At the PBE+D3(BJ) level, beta-GaS (P63/mmc) shows a volume of 21.8 Å3/atom. When it is measured, the volume is 21.57 Å³/atom (diffraction).
At the PET-OMAD-S (machine-learned potential) level, matlockite (PbFCl) (at 6 GPa) shows a volume of 18.2 Å3/atom. Experiment gives PbFCl (P4/nmm) at ambient pressure a volume of 20.31 Å³/atom (diffraction).
At the PBE+D3(BJ) level, As (arsenic) (Pm-3m) shows a volume of 19.7 Å3/atom. In the lab, As (R-3m) shows a volume of 21.52 Å³/atom (299 K, diffraction).
At the DFT (PBEsol) level, HgMg₂SeTe₂ (I-4m2) (+3.6% biaxial strain in the (001) plane) shows a volume of 31.4 Å3/atom.
According to DFT-LDA, cubic lead titanium oxide (Pm-3m) (at 10 GPa) has a volume of 11.2 Å3/atom. Experiment gives PbTiO3 (P4mm) at ambient pressure a volume of 12.66 Å³/atom (90 K, diffraction).
According to DFT (PBE), ZnS (zinc(II) sulfide) (P6₃/mmc) has a volume of 16.7 Å3/atom. Experiment gives ZnS (8-layer polytype, P63mc) a volume of 19.71 Å³/atom (diffraction).
At the DFT (PBEsol) level, InAlP2 (P3m1) shows a volume of 22.8 Å3/atom.
At the DFT (PBEsol) level, MoTaCSi (R3m) (-0.8% biaxial strain in the (0001) plane) shows a volume of 13.2 Å3/atom.
At the spline MEAM (force field) level, R8 Si (R-3) (remark: doubtful: this method may have relaxed the cell to another structure than the given one) shows a volume of 17.0 Å3/atom. In the lab, Si (Fd-3m) shows a volume of 20.02 Å³/atom (298 K, diffraction).
At the RPBE level, ScInN₂ (P3m1) (at 6 GPa) shows a volume of 15.0 Å3/atom.
According to r2SCAN meta-GGA, CrO (chromous oxide) (P4₂/mmc) (-0.8% biaxial strain in the (001) plane) has a volume of 11.5 Å3/atom.
According to EAM (force field), FeCoPtNi (Pmmm) has a volume of 11.7 Å3/atom.